orthorhombic AuC2N3 [Cmcm] (under biaxial strain of -2.4% in the (001) plane) was studied in r2SCAN+D3(BJ), where its calculated energy band gap equals 2.23 eV. tetragonal Cs2MgBr4 [I4/mmm] was studied in r2SCAN+D3(BJ)-ATM, where its calculated energy band gap equals 4.54 eV. Within hybrid DFT (HSE06), tetragonal TaFeNiAl [I-4m2] is found to have a DOS near EF (about ±0.4 eV) of 0.172 states/eV per atom, a spin polarisation of the electronic states near the Fermi level of 69.27 % and a largest single-site spin moment (m_max) of 1.674 Bohr magnetons. Within vdW-DF2, triclinic MgGa2Se3Te [P1] (uniaxial strain ε = +1.5% along [010]) is found to have a volume per atom of 30.4 Å^3/atom. Within DFT (PBEsol), trigonal CaAg2Te2 [P-3m1] is found to have a volume per atom of 26.4 Å^3/atom. Within BEEF-vdW, monoclinic CsKAgSb [P2_1/m] (under biaxial strain of -1.2% in the (001) plane) is found to have a strain energy of 0.604 meV/atom and an average in-plane normal stress (+ tensile, − compressive) of -0.187 GPa. trigonal ordered Hf0.5Ti0.5Se1.5Te0.5 [P3m1] was studied in r2SCAN+D3(BJ), where its E_form equals -1.25 eV atom⁻¹. Within DFT (PBEsol), ScAlPAs [P3m1] is found to have a lowest zone-center optical phonon frequency (negative if imaginary) of 30.07 cm^-1, an average ε∞ of 9.506 and a polarization-averaged long-wavelength refractive index of 3.083. orthorhombic ordered Cs0.5Rb0.5NaZr0.5Ti0.5O3 [Amm2] was studied in DFT (r2SCAN), where its theoretical density equals 4.230 g/cm3, its average nearest-neighbor distance equals 2.149 Å, its unit-cell parameter a equals 5.748 Å, its lattice parameter b equals 6.013 Å, its lattice constant c equals 11.34 Å and its mean Ti–neighbor distance (5 nearest neighbors) equals 1.933 Å. Within r2SCAN+rVV10, antiperovskite Co3InN is found to have a volume per atom of 11.0 Å^3/atom. Within PET-OMat-S (machine-learned potential), tetragonal TiIrRuGe [I-4m2] is found to have a lowest zone-center optical phonon frequency (negative if imaginary) of 107.4 cm^-1. orthorhombic TiSnO4 [Cmmm] (fixed HfSnO4 cell) was studied in DFT (r2SCAN), where its calculated energy band gap equals 1.83 eV. In the lab, Al2O3 (α, R-3c) shows a band gap of 8.8 eV (300 K). Al2O3 [Pnnm] was studied in DFT (LDA), where its calculated energy band gap equals 3.37 eV. Measurements on Mg0.5Zn0.5O (alloy, P63mc) find a band gap of 4.5 eV (film). Within hybrid DFT (HSE06), orthorhombic ordered Mg0.5Zn0.5O [Pmn2_1] (under biaxial strain of +0.8% in the (001) plane) is found to have a calculated Eg (direct) of 3.496 eV. rhombohedral CsMgZnBO3Br2 [R3] was studied in mBEEF, where its electron effective mass m* equals 0.47 m_0. Within DFT (PBEsol), tetragonal PtNi5 [P4/mmm] (remark: without LO-TO splitting) is found to have a highest optical phonon frequency at Γ of 283 cm^-1. T′-La2CuO4 [I4/mmm] (+3% biaxial strain in the (110) plane) was studied in OFR2, where its DOS near EF (about ±0.2 eV) equals 0.116 states/eV per atom. Within DFT (PBEsol), monoclinic CaGeTeSe [P2/m] (remark: doubtful) is found to have an average ε∞ of 12.39 and a polarization-averaged long-wavelength refractive index of 3.520. trigonal Sn7Ge3PbSi [P3m1] (4.5 GPa) was studied in DFT (r2SCAN), where its lowest zone-center optical phonon frequency (negative if imaginary) equals 24.17 cm^-1. cubic Ba2GaTaO6 [Fm-3m] (fixed Ba2InTaO6 cell) was studied in LC-ωPBE, where its calculated energy band gap equals 10.50 eV. monoclinic ordered Ba1.5Sr0.5SiS4 [C2] was studied in WC (remark: doubtful: it includes the strain energy of another functional's geometry), where its E_form equals -1.62 eV atom⁻¹. CaMnC2O6 [R-3] was studied in HLE17, where its magnetic moment per atom equals 0.50 μ_B/atom. Within DFT (PBEsol), tetragonal YPt2NiB [P4/mmm] (remark: doubtful: the cell is unstable against strain in DFT) is found to have an elastic constant C11 of 299.6 GPa, an elastic constant C12 of 139.7 GPa, an elastic constant C13 of 125.5 GPa, an elastic constant C33 of 268.4 GPa and an elastic constant C44 of 9.57 GPa. NiCu4 [I4/m] (+1.2% biaxial strain in the (001) plane) was studied in DFT (r2SCAN) (remark: without LO-TO splitting), where its highest optical phonon frequency at Γ equals 241 cm^-1.